Simulation summary

Pt3Pd (space group P63/mmc), (0001) surface, 9.3 Å film by HISS (remark: doubtful: it includes the strain energy of another functional's geometry) → E_surf 1.33 J m-2
Ti3WMo2B4 (space group Amm2), neutral N interstitial, 30-atom cell by r2SCAN meta-GGA → maximum change in position of a host atom 0.267 Å
ordered MgS0.6Te0.2Se0.2 (space group No. 44) by CAM-B3LYP (remark: doubtful: it includes the strain energy of another functional's geometry) → energy relative to the composition-weighted average of Mg5S3Se2 and Mg5S3Te2 in their Immm forms 11.87 meV per atom
TaW3S5Se3 (space group P3m1), Sb substituting for W (site 1 of 3), 1 in 9 by BEEF-vdW (remark: doubtful: it includes the strain energy of another functional's geometry) → substitution energy 4.16 eV
Zr2AgIn (space group No. 139), neutral point defect Zr_In, 32-atom cell, from the pure elements by DFT-LDA (remark: doubtful: it includes the strain energy of another functional's geometry) → formation energy 1.26 eV
CoNi3 (11-20) surface (space group No. 166), 4.9 Å film by HSE06 hybrid DFT (remark: doubtful) → vacuum work function 4.13 eV
ordered Mg0.875Zn0.125O (space group No. 8), point defect F_O (site 3 of 8), 1 in 32 by r2SCAN meta-GGA → calculated largest Eg near the Fermi energy 3.355 eV, calculated E_LUMO − E_HOMO 0.000 eV
Ta2W5 (space group R-3m), (0001) surface, 12.9 Å film by r2SCAN meta-GGA → avg. NN distance rNN 2.659 Å, distance between the top and bottom atomic planes of the slab 11.50 Å, shortest interatomic distance 2.514 Å
orthorhombic antiperovskite Ba3SiO (0 0 1) surface, 14.8 Å film by r2SCAN+rVV10 → calculated band gap 0.31 eV; vs expt.: bulk Ba3SiO (orthorhombic inverse perovskite, Pnma): band gap 0.62 eV (ceramic, 300 K, diffuse reflectance)
CaNi2Ga2 (1 0 0) surface (space group No. 139), 6.1 Å film by DFT (PBEsol) → electronic density of states near the Fermi level (within about 0.2 eV) 0.528 states/eV per atom
Cs2Ga3 (1 0 1) surface (space group No. 139), 17.3 Å film by r2SCAN meta-GGA → E_surf 0.14 J m-2
CaMnIrO4 (space group No. 10) by r2SCAN meta-GGA → average distance from Ca to its 6 nearest neighbors 2.370 Å, average distance from Mn to its 6 nearest neighbors 2.063 Å
Ti2Si3 (space group No. 69), point defect Sb_Si (site 1 of 2), 1 in 18 by HISS → electronic density of states near the Fermi level (within about 0.4 eV) 0.275 states/eV per atom
Sn2TiO4 (space group P42/mbc), Mo substituting for Sn, 1 in 8 by HSE06 hybrid DFT → calculated largest Eg near the Fermi energy 0.582 eV, calculated E_LUMO − E_HOMO 0.000 eV, total spin magnetic moment of the cell 4 μB, largest on-site spin moment 1.629 μB; vs expt.: Sn2TiO4 (P42/mbc): optical gap 1.5 eV (roughly, the onset of the photovoltage, at an unstated temperature, by surface photovoltage spectroscopy, on a powder)
ordered Mg0.5Cd0.5In2O4 (space group No. 160) by r2SCANh → calculated largest Eg near the Fermi energy 1.963 eV, calculated E_LUMO − E_HOMO 1.963 eV
TiTaO4, (010) film, about 11 Å thick (on the ordered crystal's own axes), with Se for the outermost O by DFT (PBEsol) → net magnetization 0.17 Bohr magnetons per atom
PtNiCu3 (1 1 0) surface (space group No. 44), 6.3 Å film by SevenNet-0 (machine-learned potential) → E_surf 1.41 J m-2
Zr2RuGe2 (space group No. 127) by r2SCAN meta-GGA → electronic density of states near the Fermi level (within about 0.2 eV) 0.317 states/eV per atom
Ti4RhBi2 (space group No. 15) by HSE06 hybrid DFT (remark: doubtful: the average over energy may be far from the value at the Fermi level itself, and can even change the other way) → electronic density of states near the Fermi level (within about 0.4 eV) 0.569 states/eV per atom
AgCuSn (1 1 0) surface (space group No. 216), 4.3 Å film by HSE06 hybrid DFT → vacuum work function 4.20 eV
MgBeSe2 (1 1 0) surface (space group No. 122), 10.0 Å film by SevenNet-l3i5+D3(BJ) (machine-learned potential) → E_surf 0.70 J m-2
Cd2ZnS2Te (0 1 0) surface (space group No. 8), 4.1 Å film by PET-OMat-S (machine-learned potential) → E_surf 0.19 J m-2
Sr3PdCu, (010) film, about 8 Å thick (on the ordered crystal's own axes), with Ba for the outermost Sr by MS-PBEl → vacuum work function 2.21 eV
HgZn2O3 (0 1 0) surface (space group No. 43), 15.3 Å film by DFT (PBEsol) → ionization potential 5.67 eV
In2BiO5 (space group No. 15) by MACE-MPA-0 (machine-learned potential) → Voigt–Reuss–Hill shear modulus 41.59 GPa, VRH Young's modulus 112.0 GPa, Poisson's ratio (Voigt–Reuss–Hill average) 0.346, polycrystalline longitudinal sound velocity 4.906 km s⁻¹, polycrystalline transverse sound velocity 2.379 km s⁻¹, ΘD (elastic) 325.3 K
silver indium selenide (0 1 0) surface (space group No. 33), 12.8 Å film by HSE06 hybrid DFT → calculated Eg^dir 1.683 eV; vs expt.: bulk AgInSe2 (chalcopyrite, I-42d): band gap 1.24 eV (300 K)
Au3In3BiSb2 (11-20) surface (space group No. 156), 9.3 Å film by HSE06 hybrid DFT (remark: doubtful) → electronic density of states near the Fermi level (within about 0.2 eV) 0.293 states/eV per atom
Ba2InPbP, (010) film, about 10 Å thick (on the ordered crystal's own axes) by HSEsol (remark: doubtful: this k-mesh is coarse for a metal) → E_vac − E_CBM 3.03 eV
In2HfO5, (001) film, about 11 Å thick (on the ordered crystal's own axes) by N12-SX → calculated Eg^dir 3.715 eV
C54 TiSi2 (space group Fddd), Pb substituting for Ti, 1 in 12 by r2SCAN+SOC (remark: doubtful: it includes the strain energy of another functional's geometry) → substitution energy 6.17 eV
Cd7Se5Te2 (space group R3m), Li substituting for Cd (site 7 of 7), 1 in 21 by r2SCAN meta-GGA → substitution energy -0.10 eV
cubic perovskite BaNbO3 (space group No. 221) by BEEF-vdW → electronic density of states near the Fermi level (within about 0.4 eV) 0.262 states/eV per atom